Task: estimate the PBE+D3(BJ) result for Ga3PAsSb in Cm.
Answer: ΔH_f -0.25 eV per atom

Q: What does LDA give for Ta3Si3CGe5 in P3m1?
A: The ΔH_f is 0.41 eV per atom.

Task: estimate the AM05 result for Y3Sc2InN6 in Cm (remark: doubtful: it includes the strain energy of another functional's geometry).
Answer: ΔH_f -1.44 eV per atom

Q: What does PBE give for LaSr2NbO6 in P4/mmm?
A: The ΔH_f is -2.72 eV per atom.

Q: What does PBEsol give for Hf3VWC5 in R3m?
A: The ΔH_f is -0.69 eV per atom.

Q: What does WC give for SnSiO4 in F222 (remark: doubtful: it includes the strain energy of another functional's geometry)?
A: The ΔH_f is -2.01 eV per atom.

Q: What does PBE give for RuNiSi4 in C2/m?
A: The ΔH_f is -0.38 eV per atom.

Q: What does PBE+D3(BJ) give for Bi2AsSe3 in P3m1?
A: The ΔH_f is -0.26 eV per atom.

Q: What does SevenNet-l3i5 (machine-learned potential) give for InGa4Sb5 in Cm?
A: The ΔH_f is -0.13 eV per atom.

Experiment gives NiB (Cmcm) a formation enthalpy of -0.2384 eV/atom (quoted from thermochemical reference data).
Task: estimate the PBEsol result for NiB in Pnma.
Answer: ΔH_f -0.30 eV per atom

Q: What does r2SCAN give for InBAl2N4 in P-42m?
A: The ΔH_f is -0.82 eV per atom.

Q: What does PBE give for MgZn5Se6 in Pmm2 (remark: doubtful: the cell isn't fully relaxed)?
A: The ΔH_f is -0.80 eV per atom.